First-principles data

With DFT-r2SCAN, we obtain for HfNiF6(01-12) surface (space group Fm-3m) (remark: may be polar) a surface energy γ of 1.35 J/m^2.
With DFT-r2SCAN, we obtain for the (20-1) surface of K4RuO5 (space group C2) (remark: perhaps lowered by a distortion) a surface energy γ of 0.37 J/m^2.
Calculations on tetragonal Cr2CuO4 (space group I41/amd) (gap: HSE06, wavelength: 589, thickness: 30) with r2SCAN+U with independent particles and HSE06's gap, where absorption reaches 1 per μm (remark: by direct transitions alone, 0.16 eV above the indirect gap) yield a threshold energy hν for an absorption coefficient of 1 per micron of 2.26 eV.
With DFT-r2SCAN, we obtain for CoFe6(20-25) surface (space group R-3m) a surface energy γ of 2.78 J/m^2.
When AgO (P21/c) is measured, the formation enthalpy is -12 kJ/mol (at 298 K). With DFT-r2SCAN, we obtain for monoclinic AgO a ΔEf of -0.16 eV per atom.
With r2SCAN, with independent particles, we obtain for AlV2N (space group P63/mmc) an extinction coefficient k of the film at 193 nm of 2.54, a real part of the film's complex refractive index at 193 nm of 1.75 and a thickness for OD 3 at 193 nm of 42 nm.
Calculations on LiHfON (space group I41md) with r2SCAN, from the elastic constants yield a longitudinal sound velocity vl (polycrystalline average) of 6.02 km/s, a polycrystalline transverse sound velocity of 3.53 km/s and an elastic Debye temperature of 514 K.
With r2SCAN+rVV10, we obtain for V2Si2O7 (space group Fd-3m) a ΔEf of -2.84 eV per atom.
With DFT-r2SCAN, we obtain for Pb6In2Ba (space group Immm) a mean atomic volume of 32.4 A^3/atom.
With DFT-r2SCAN, we obtain for the (110) surface of LiTiPd6 (space group P4/mmm) a surface energy γ of 1.65 J/m^2.
With r2SCAN+U+rVV10, we obtain for BaNd2CuO5 (space group P4/mbm) a density ρ of 7.26 g/cc and a signed distance to the hull of all other phases (positive above) of -34 meV/atom.
Calculations on Ag2S3 (space group Fdd2) with DFT-r2SCAN yield a magnetic moment of 0.00 μ_B/atom.
Calculations on Ti6CN (space group P-31c) with DFT-r2SCAN yield a magnetic moment of 0.00 μ_B/atom.
Calculations on CaGeN2 (space group I-42d) with rev-vdW-DF2 yield a ΔEf of -0.78 eV per atom.
Calculations on alpha-CrSr2O4 (space group I4/mmm) with DFT-r2SCAN yield a magnetic moment of 0.00 μ_B/atom.
Experimentally, PbI2 (P63mc) has a volume of 41.84 Å³/atom (diffraction). Calculations on 4H-PbI2 (space group P63mc) with optB86b-vdW yield a mean atomic volume of 42.3 A^3/atom.